Li2TaNbS6 (R3, rhombohedral); DFT (PBE); volumetric mass density 3.992 g cm⁻³; ⟨d_NN⟩ 2.394 Å; lattice parameter a 6.238 Å; unit cell dimension c 17.78 Å; mean bond length between the S site and its 4 nearest neighbours 2.547 Å
Pt10In2CSe (Pmmm); optB88-vdW (remark: doubtful: it includes the strain energy of another functional's geometry); formation energy per atom 0.08 eV per atom
InGaAlAs3 (P3m1, trigonal), uniaxially strained by -0.75% along [11-20]; DFT (PBE); ⟨ε_⊥⟩ 0.202 %
39R-SiC, uniaxially strained by +1.5% along [0001]; GFN1-xTB (tight binding); average electron effective mass 0.64 mₑ; vs expt.: unstrained SiC (α, wurtzite, P63mc): electron mass 0.6 m_e
MoSTe (P-3m1), +3% biaxial strain in the (0001) plane; DFT (PBE); calculated band gap 0.00 eV
MgCd2ZnS4 (P3m1), -3.6% uniaxial strain along [11-20]; DFT (PBEsol); E_strain 5.692 meV per atom; uniaxial stress (+ tensile, − compressive) -2.145 GPa
Be (P6_3/mmc, hexagonal), under biaxial strain of +0.8% in the (0001) plane; DFT (PBEsol); electronic density of states near the Fermi level (within about 0.2 eV) 0.061 states/eV per atom; E_strain 1.047 meV per atom; average of the two in-plane principal stresses (tension taken as positive) 2.726 GPa
ordered CoGe0.125Si0.875 (R3, rhombohedral), [0001]–[1-100] shear strain: +1.8%; DFT (PBEsol); E_strain 1.291 meV per atom; shear stress 2.151 GPa
CdInGaS4 (P222); MACE-MPA-0 (machine-learned potential) (remark: without LO-TO splitting); maximum zone-center phonon frequency (no LO-TO splitting) 308 1/cm
ScGe2SbTe5 (P3m1), -1% biaxial strain in the (0001) plane; rev-vdW-DF2; mean atomic volume 28.8 Å³ per atom
Sn3Si5 (P-43m); PET-OMat-S (machine-learned potential); theoretical Vickers hardness (H_v, empirical model) 5.728 GPa; polycrystalline longitudinal elastic wave velocity v_l 5.275 km/s; polycrystalline shear wave velocity 3.081 km/s; Θ_D (elastic) 344.3 K
Sn2Si3C4Ge (Cm); DFT (r2SCAN); mean atomic volume 14.5 Å³ per atom
ordered CoBr1.5I0.5 (P-6m2, hexagonal); DFT (PBE); electronic density of states near the Fermi level (within about 0.2 eV) 1.648 states/eV per atom; spin polarization around the Fermi energy -71.64 %; largest on-site spin moment 1.141 μ_B
IrRhAl2 (P4/mmm, tetragonal), under biaxial strain of +1% in the (001) plane; DFT (r2SCAN); calculated band gap 0.00 eV
CuC5N3H4S (P21), at 4 GPa; PBE+D3; mean atomic volume 10.0 Å³ per atom; vs expt.: CuC5N3H4S (P21) at ambient pressure: volume 12.08 Å³/atom (293 K, diffraction)
BaNaAgSnSe4 (C2, monoclinic), external pressure of 1 GPa; DFT (PBE); lattice parameter a 10.55 Å; unit-cell parameter b 8.302 Å; unit cell dimension c 7.468 Å; volumetric mass density 5.035 g cm⁻³; ⟨d_NN⟩ 2.720 Å; smallest first-neighbour distance of barium 3.437 Å
GaSbTe3 (R3m, rhombohedral); TPSS (remark: doubtful: it includes the strain energy of another functional's geometry); formation energy per atom -0.13 eV per atom
ZrMo3N4 (P-3m1, trigonal); rev-vdW-DF2; electronic density of states near the Fermi level (within about 0.2 eV) 0.395 states/eV per atom
zinc-blende CdTe (F-43m), -0.5% uniaxial strain along [111]; DFT (PBE); mean atomic volume 36.7 Å³ per atom; vs expt.: unstrained CdTe (F-43m): volume 34.01 Å³/atom (diffraction)
Ta2InSnS4 (P-6m2), -0.75% uniaxial strain along [0001]; PET-OMat-S (machine-learned potential); E_strain 0.429 meV per atom; uniaxial stress (+ tensile, − compressive) -0.879 GPa
Cd3STe2 (Cm, monoclinic); DFT (PBE); calculated minimum direct band gap 0.220 eV
ordered AlP0.5Sb0.5 (R3m, rhombohedral), under biaxial strain of -1.5% in the (10-10) plane; PET-OMAD-S (machine-learned potential); mean atomic volume 24.0 Å³ per atom
Mg6S4TeSe (R3); DFT (PBEsol); mean atomic volume 24.6 Å³ per atom
RuNi3Si8 (Cmmm, orthorhombic), under biaxial strain of -0.5% in the (001) plane; DFT (PBEsol); mean atomic volume 13.4 Å³ per atom
HoFe2Al9 (P6/mmm, hexagonal); DFT (PBE); lattice parameter a 8.301 Å; unit cell dimension c 3.298 Å
Zr2TiGeO8 (Cm, monoclinic), external pressure of 5 GPa; DFT (r2SCAN); mean atomic volume 12.8 Å³ per atom
PtAl2 (I4/mmm, tetragonal), under biaxial strain of -1% in the (001) plane; PW91 (remark: without LO-TO splitting); maximum zone-center phonon frequency (no LO-TO splitting) 426 1/cm
Ge11C (Cm, monoclinic); DFT (r2SCAN); formation energy per atom 0.20 eV per atom
Ba2HfReO6 (P4/mmm, tetragonal), [110]–[001] shear strain: +2.25%; PW91; calculated band gap 0.00 eV
Sn3Sb5 (P4mm); PET-MAD-S 1.6 (machine-learned potential); formation energy per atom 0.04 eV per atom
2H-WSSe, +2% equibiaxial strain in (0001), other strain components zero; rev-vdW-DF2; E_strain 11.69 meV per atom; average of the two in-plane principal stresses (tension taken as positive) 4.819 GPa
PbSnO2Te (I4mm, tetragonal); DFT (PBE); electronic density of states near the Fermi level (within about 0.2 eV) 0.330 states/eV per atom